Calculated properties

RuIr (C2/m) was studied in DFT (PBE), where its density of states within about 0.2 eV of the Fermi energy equals 0.911 states/eV per atom and its Fermi velocity averaged over the Fermi surface equals 6.436 10⁵ m/s. Within PBE+D3(BJ), BiTaS$_{2}$Se$_{2}$ (P3m1, trigonal) is found to have a density of states within about 0.2 eV of the Fermi energy of 0.706 states/eV per atom. Mn3Si (Fm-3m) was studied in DFT (r2SCAN), where its density of states within about 0.2 eV of the Fermi energy equals 0.425 states/eV per atom, its Fermi velocity averaged over the Fermi surface equals 3.021 10⁵ m/s, its spin polarisation of the electronic states near the Fermi level equals -87.85 % and its maximum local spin moment equals 1.657 μ_B. Measurements on it find an ordered moment of 0.19 μB (DO3, for Mn, A,C site). ordered Zn$_{0.5}$Cd$_{0.5}$ (Pm$\bar{3}$m, cubic) (at 1 gigapascals) was studied in DFT (r2SCAN), where its density of states within about 0.2 eV of the Fermi energy equals 0.346 states/eV per atom, its Fermi velocity averaged over the Fermi surface equals 14.41 10⁵ m/s, its C$_{11}$ equals 42.82 GPa, its C$_{12}$ equals 82.28 GPa and its C$_{44}$ equals -5.04 GPa. Within DFT (PBE), Fe$_{4}$Ni (Fmmm, orthorhombic) is found to have a density of states within about 0.2 eV of the Fermi energy of 1.043 states/eV per atom, a spin polarisation of the electronic states near the Fermi level of 4.04 % and a maximum local spin moment of 2.427 μ_B. tin antimonide (Pm$\bar{3}$m, cubic) (lattice parameters set to BiSb values) was studied in DFT (r2SCAN), where its density of states within about 0.2 eV of the Fermi energy equals 0.601 states/eV per atom and its Fermi velocity averaged over the Fermi surface equals 12.21 10⁵ m/s. Within DFT (r2SCAN), Nb4AlN5 (C2/m) (-2% biaxial strain in the (100) plane) is found to have a density of states within about 0.2 eV of the Fermi energy of 0.327 states/eV per atom and a mean in-plane stress (negative in compression) of -5.171 GPa. Mg$_{7}$Sn (P$\bar{6}$m2, hexagonal) was studied in DFT (PBEsol), where its density of states within about 0.2 eV of the Fermi energy equals 0.458 states/eV per atom. indium arsenide (P6$_{3}$/mmc, hexagonal) was studied in DFT (PBEsol), where its density of states within about 0.2 eV of the Fermi energy equals 0.395 states/eV per atom, its Fermi velocity averaged over the Fermi surface equals 7.751 10⁵ m/s, its isotropic shear modulus μ (Hill approximation) equals 24.44 GPa, its Hill-averaged Young's modulus equals 65.66 GPa, its energy difference ΔE with respect to the zincblende phase equals 184.5 meV/atom and its Poisson's ratio ν$_{H}$ in the Hill approximation equals 0.343. Measurements on InAs (F-43m) find a shear modulus of 28 GPa, a Young's modulus of 74 GPa and a Poisson's ratio of 0.282 (isotropic average of measured elastic constants). Within DFT (r2SCAN), TaWCN (Pmm2, orthorhombic) (+3% uniaxial strain parallel to [001]) is found to have a density of states within about 0.2 eV of the Fermi energy of 0.087 states/eV per atom. Within DFT-LDA, NaSrTa$_{2}$O$_{6}$ (Cmmm, orthorhombic) is found to have a density of states within about 0.2 eV of the Fermi energy of 0.169 states/eV per atom. Within LAK, NbTi$_{2}$Ni$_{2}$Si$_{3}$ (Pm, monoclinic) is found to have a density of states within about 0.2 eV of the Fermi energy of 0.783 states/eV per atom.